First-principles data

post-perovskite MgGeO3 in No. 63 / DFT-PBEsol / volume per atom: 9.2 Å³ per atom; vs experimental value: MgGeO3 (C2/c): volume = 10.88 Å³/atom (293 K, diffraction)
rubidium lead bromide (Rb4PbBr6) in No. 167, neutral V_{Rb} center (6-fold site), 44-atom cell / DFT-r2SCAN / total spin magnetic moment of the cell: 1 Bohr magnetons / largest on-site spin moment: 0.072 Bohr magnetons
Sc4PtCu2Al in R-3m, (11-20) surface, 4.6 Å film / DFT-HSE06 / calculated bandgap energy: 0.00 eV
K2CdGeSe3S in No. 8 / SCAN / m_e*: 0.53 m₀
CoPtNi2 intermetallic in No. 139 / EAM (force field) / Voigt–Reuss–Hill shear modulus: 62.80 GPa / VRH Young's modulus: 170.9 GPa / elastic modulus C11: 250.9 GPa / elastic modulus C12: 181.4 GPa / elastic modulus C13: 183.0 GPa / elastic modulus C33: 243.8 GPa
HfCo6Si6 in P6/mmm, Fe substituting for Co, 5.56% Fe / HSEsol (remark: doubtful: the cells may differ in a second way, such as a distortion that only some of them made, so their differences needn't come from the stated change) / electronic DOS in a window of about ±0.4 eV centered on the Fermi energy: 0.269 states/eV per atom
ordered MoSe1.5Te0.5 in No. 6 / r²SCAN+rVV10 / volume per atom: 22.6 Å³ per atom
YNbO4 in P2/c / BEEF-vdW (remark: doubtful: it includes the strain energy of another functional's geometry) / formation enthalpy: -3.25 eV/atom
C15 ZrCr2, neutral V_{Cr} center, 24-atom cell / LAK / electronic DOS in a window of about ±0.4 eV centered on the Fermi energy: 0.996 states/eV per atom
Hf4TiN5 in I4/m, (001) surface, 8.9 Å film / PET-OMat-S (machine-learned potential) / surface energy: 1.11 J/m^2
Nb4SeS in Imma / DFT-r2SCAN (remark: doubtful: it includes the strain energy of another functional's geometry) / formation energy referenced to the P4/nmm phases of Nb2Se and Nb2S: 3.961 meV/atom
ScPdAu4 in C2/m / DFT-PBEsol (remark: without LO-TO splitting) / highest optical phonon frequency at Γ: 215 cm^-1
MnTeMoO6, sheet / DFT-PBEsol / largest on-site spin moment: 4.194 Bohr magnetons
Ba2Zn intermetallic in No. 140 / PBEsol+D3(BJ) / electronic DOS in a window of about ±0.2 eV centered on the Fermi energy: 1.134 states/eV per atom
Ag2Cu3Al2 intermetallic in No. 160, neutral V_{Ag} center (next to 9 Ag and 3 Cu), 28-atom cell, from the pure elements / vdW-DF3-opt2 (remark: doubtful: it includes the strain energy of another functional's geometry) / energy of formation: 0.80 eV
RhSbS3, Sn_{Rh} center in a sheet, 1 in 8 / r²SCAN+rVV10 / substitutional energy: 0.63 eV
C49 TiSi2, neutral V_{Si} center (8-fold site), 30-atom cell, Ti-rich / DFT-PBEsol / energy of formation: 0.55 eV
TiTa2Te4 in C2/m, (110) surface, 6.9 Å film / DFT-r2SCAN / net spin moment: 0.27 μB/atom
NbW2Ge2Si4 in No. 107, (110) slab, 6.9 Å film / HISS / calculated bandgap energy: 0.00 eV
strontium lanthanum rhodium nitride (SrLaRh2N2) in No. 115 / DFT-HSE06 / electronic DOS in a window of about ±0.4 eV centered on the Fermi energy: 0.299 states/eV per atom
t-HfO2 / DFT-PBEsol / calculated minimum direct band gap: 4.734 eV; vs experimental value: HfO2 (phase not stated): smallest direct gap = 5.9 eV
V5Al intermetallic in No. 65 / PET-MAD-S 1.6 (machine-learned potential) / formation enthalpy: -0.12 eV/atom
Hf2Cu2Ga intermetallic in No. 127, (100) slab, 13.0 Å film / DFT-HSE06 / electron work function: 3.51 eV
SrTi4O8 in R-3m, Zr substituting for Ti (site 1 of 2), 1 in 8 / DFT-PBEsol / substitutional energy: -0.19 eV